Calculations on CrUO4 (chromium monouranate) (Pbcn) with r2SCAN+U yield an E_form of -3.05 eV per atom. With r²SCAN, we obtain for K3Na2F6 (C2/m) an E_form of -2.60 eV per atom. Calculations on ordered VW2.5Mo2.5 (C2/m) with r²SCAN yield an E_form of -0.07 eV per atom. Calculations on β-Mo8O23 with r2SCAN+U yield an E_form of -1.92 eV per atom. In the lab, Mo8O23 (P2/c) shows a formation enthalpy of -5823.8 kJ/mol (298 K). Calculations on ScAsO4 (Cmcm) with r²SCAN yield an E_form of -2.43 eV per atom. Calculations on MgCuTl2Cl5 (Cmc2_1) with r2SCAN+rVV10 yield an E_form of -1.41 eV per atom. With r²SCAN, we obtain for SnGe2O6 (C2/c) an E_form of -1.76 eV per atom. Calculations on AuBaKS2 (P2/c) with r2SCAN+rVV10 yield an E_form of -1.44 eV per atom. Calculations on Zn3Ag4La2 (Fmmm) with r²SCAN yield an E_form of -0.29 eV per atom. With r2SCAN+rVV10, we obtain for Cs4HTeCl (I4mm) an E_form of -1.24 eV per atom. Calculations on ZnCuRhTi (F-43m) with r²SCAN yield an E_form of -0.43 eV per atom. Calculations on Al2CrV3 (Cmmm) with r²SCAN yield an E_form of -0.18 eV per atom. Calculations on Pd2RhSc4 (R-3m) with r²SCAN yield an E_form of -0.80 eV per atom. With r2SCAN+rVV10, we obtain for Ba2TeSe4 (P2_1/m) an E_form of -1.36 eV per atom. Calculations on Pu2NaF6 (I4/mmm) with r2SCAN+U yield an E_form of -3.75 eV per atom. Calculations on NpK3O4 (P2/c) with r²SCAN yield an E_form of -2.47 eV per atom. With r2SCAN+U, we obtain for Tutton salt K2Co(SO4)2·6H2O an E_form of -1.43 eV per atom. With r²SCAN, we obtain for LiCmO2 (P2_1/c) an E_form of -2.94 eV per atom. With r2SCAN+rVV10, we obtain for AmKCs2Cl6 (Fm-3m) an E_form of -2.38 eV per atom. Calculations on Ca3Th2HfP6 (C2/m) with r²SCAN yield an E_form of -1.54 eV per atom. With r²SCAN, we obtain for Bi2GaAu2 (C2/m) an E_form of -0.01 eV per atom. Calculations on VAgSe2 (Pbcm) with r²SCAN yield an E_form of -0.59 eV per atom. Calculations on MnCoPtGa (F-43m) with r²SCAN yield an E_form of -0.53 eV per atom. Calculations on AuKBr4 (P2_1/c) with r2SCAN+rVV10 yield an E_form of -0.83 eV per atom. In experiments on it, the formation enthalpy is -0.8397 eV/atom (isoperibol solution calorimetry). Calculations on V2MgK2O7 (P4_2/mnm) with r²SCAN yield an E_form of -2.64 eV per atom. With r²SCAN, we obtain for Cr5Te4Se4 (C2/m) an E_form of -0.61 eV per atom. With r²SCAN, we obtain for Sc2Se (Cmcm) an E_form of -1.16 eV per atom. With r²SCAN, we obtain for Zn9Au2Y (I4_1/amd) an E_form of -0.31 eV per atom. With r2SCAN+rVV10, we obtain for Mg2Ba3Sb4 (C2/m) an E_form of -1.08 eV per atom. With r²SCAN, we obtain for GaAu4La2Si3 (P-4m2) an E_form of -0.71 eV per atom. With r²SCAN, we obtain for AuCu3Ca2As4 (P-4m2) an E_form of -0.54 eV per atom. With r²SCAN, we obtain for Zn2Co3Fe (Cmmm) an E_form of 0.00 eV per atom.